compound; symmetry; case; experiment; theory; remark; result
MgCdSe2; P-4m2; P substituting for Se, 1 in 16; -; WC; -; "cell spin magnetic moment 0.951 Bohr magnetons; largest atomic spin magnetic moment 0.352 Bohr magnetons"
stibnite Sb2S3; Pnma; Cu substituting for Sb (5-fold site), 1 in 16; -; PBEsol+SOC; -; "cell spin magnetic moment 1.909 Bohr magnetons; largest atomic spin magnetic moment 0.441 Bohr magnetons; highest atom-resolved orbital moment mL in absolute value 0.031 Bohr magnetons"
Sr7H12Br2; P-6; neutral Br vacancy (23-fold site), 63-atom cell; -; DFT (PBEsol); -; "calculated maximum bandgap in the neighbourhood of the Fermi energy 2.129 eV; calculated energy gap between occupied and unoccupied states 0.657 eV"
potassium lutetium tungstate; C2/c; -; -; hybrid DFT (HSE06); -; "calculated maximum bandgap in the neighbourhood of the Fermi energy 5.057 eV; calculated energy gap between occupied and unoccupied states 5.057 eV"
ScRh3; Pm-3m; -; formation enthalpy = -206.8 kJ/mol (powder, direct synthesis calorimetry); rVV10; doubtful: it includes the strain energy of another functional's geometry; formation energy per atom -0.60 eV atom⁻¹
post-perovskite calcium iridate; -; (110)-oriented surface, 6.0 Å film; -; GAM; doubtful; work function Φ 4.57 eV
Sc5NO5; C2/m; V_O^{×} (site 3 of 3), 33-atom cell, from the pure elements; -; SevenNet-l3i5 (machine-learned potential); -; formation energy 6.45 eV
InAlBi2; I-42d; Zn substituting for In, 1 in 8; -; hybrid DFT (HSE06); -; calculated energy gap between occupied and unoccupied states 0.000 eV
Ba5SrLu4O10Te2; I4mm; -; -; MACE-MPA-0 (machine-learned potential); -; "largest normal-mode wavenumber at the simulation cell's Brillouin-zone center 672.0 1/cm; E_mix (ref. Sr3Lu2O5Te and Ba3Lu2O5Te, both P4/mmm) -5.505 meV per atom"
Cs2PdI2Br4; I4/mmm; neutral I-on-Pd antisite, 36-atom cell, from the pure elements; -; DFT (PBEsol); -; formation energy 1.47 eV
BiGaTeO6; P312; Al substituting for Ga, 1 in 6; -; hybrid DFT (HSE06); doubtful: it includes the strain energy of another functional's geometry; substitutional energy -3.03 eV
Pt4Pd5Zn4; I4/m; (110) surface, 20.5 Å film; -; DFT (PBEsol); -; surface energy σ 2.00 J/m²
LaAuZn2; Cmcm; (001)-oriented surface, 10.1 Å film; -; DFT (r2SCAN); -; surface energy σ 1.10 J/m²
Ca3La4; I4/mmm; -; -; BLYP; -; electronic DOS in a window of about ±0.2 eV centered on the Fermi energy 1.315 states/eV per atom
WAl3; Pmm2; V_W^{×}, 32-atom cell; -; optB88-vdW; -; electronic DOS in a window of about ±0.4 eV centered on the Fermi energy 0.297 states/eV per atom
RbKAg2Te2; P-3m1; (11-20) surface, 7.1 Å film; -; WC; -; electron affinity χ 2.70 eV
Ti2PBi; P63/mmc; Bi_P^{×}, 32-atom cell, from the pure elements; -; SevenNet-0 (machine-learned potential); -; formation energy 2.50 eV
Mg5Si3; I4/mcm; Pb_Si (5-fold site), 16.7% Pb; -; DFT (LDA); -; electronic DOS in a window of about ±0.4 eV centered on the Fermi energy 0.378 states/eV per atom
MgZrPdAg; F-43m; (110)-oriented surface, 9.3 Å film; -; TM; -; work function Φ 3.90 eV
Hf3Ni7; P-1; -; -; r²SCAN+SOC; -; electronic DOS in a window of about ±0.4 eV centered on the Fermi energy 0.640 states/eV per atom
LaAg2Zn; R-3m; (11-20)-oriented surface, 4.6 Å film; -; DFT (PBEsol); -; work function Φ 3.77 eV
Sn4Ge4Se5Te3; Pm; two-dimensional crystal, 1 layer; -; MS1; doubtful; electron affinity χ 3.56 eV
RuTlF6; R-3m; -; -; DFT (PBEsol); -; "stiffness matrix element C44 4.78 GPa; largest atomic spin magnetic moment 2.069 Bohr magnetons; Poisson's ratio (Voigt–Reuss–Hill average) 0.326; polycrystalline longitudinal elastic wave velocity vl 2.273 km/s; S-wave velocity of the polycrystalline material 1.156 km/s; Debye temperature from elastic constants 153.2 K"
Sr3Sc4O9; R3; Pb_Sc (site 2 of 4), 1 in 8; -; DFT (r2SCAN); -; "a-axis lattice constant 5.730 Å; cell parameter along the c axis 23.83 Å; mean distance between the dopant and its 6 nearest neighbours 2.367 Å; atomic volume change ΔΩ/Ω0 3.088 %"